First-principles data

* CaP3 [P-1]: HSE theoretical E_gap 0.3 eV
* sodium calcium nitride NaCaN [P4/mmm]: r²SCAN total magnetic moment per atom 0.0 Bohr magnetons per atom
* CsCuF3 [C2/c]: r²SCAN formation energy from the elements -2.3 eV/atom
* titanium cobalt beryllium boride Ti3Co3BeB2 [P-62m]: r²SCAN density 6.16 g/cm3, cohesive energy per atom 5.52 eV/atom, DOS at the Fermi level 0.365 per eV per atom
* lithium niobium boride LiNbB4 [C2/m]: r²SCAN bulk modulus K 195 GPa
* NbO2I [Pnma]: r²SCAN density 4.78 g/cm3, cohesive energy per atom 5.51 eV/atom
* calcium rhodium silicide Ca3Rh4Si4 [I-43m]: r²SCAN formation energy from the elements -1.0 eV/atom
* NaFe(SeO4)2 [C2/m]: GGA-PBE density 3.50 g/cm3, cohesive energy per atom 3.95 eV/atom
* Ba3CaMg2Ge3 [P21/m]: GGA-PBE total magnetic moment per atom 0.0 Bohr magnetons per atom
* cesium scandium molybdenum oxide CsScMo2O8 [P-3m1]: r2SCAN+U density 3.47 g/cm3, energy relative to competing phases -26 meV per atom
* manganese iodide MnI2 [Pnnm]: r2SCAN+U maximum magnetic moment on an individual atom 4.61 Bohr magnetons, magnetic polarization J 0.00 T, energetic preference for ferromagnetism over the lowest-lying alternative ordering -21 meV per magnetic atom; vs lab value: MnI2 (hexagonal, P-3m1): ordered moment 4.6 μB (for Mn, neutron diffraction)
* AsTeCl [P3m1]: r2SCAN+rVV10 atomic volume 27 A^3/atom
* layered Li2MnO3: HSE formation energy from the elements -2.0 eV/atom; vs lab value: formation enthalpy -1230 kJ/mol (powder, quoted experimental value)
* potassium copper antimonide K2CuSb [Cmcm], compare: mixture: BEEF-vdW BEEF-vdW formation energy -0.367 eV/atom, BEEF-vdW ensemble standard deviation of the formation energy 0.112 eV/atom, ensemble spread of the energy of decomposition into competing phases 42 meV per atom, proportion of ensemble members predicting it to be more stable than the competing-phase mixture 73 %
* copper cobalt manganese sulfide Cu2CoMnS4 [P-421m]: r²SCAN atomic volume 18 A^3/atom
* Pa2FeSb4 [P-4m2]: r2SCAN+rVV10 total magnetic moment per atom 0.0 Bohr magnetons per atom